{"formula": "orthorhombic germanium monosulfide", "sg": "Pnma, #62", "case": "2D slab, 3-layer", "xc": "rev-vdW-DF2", "electron affinity [eV]": 3.75, "measured": "GeS (Pnma): electron affinity 4.11 eV (photoemission ionisation energy minus band gap)"}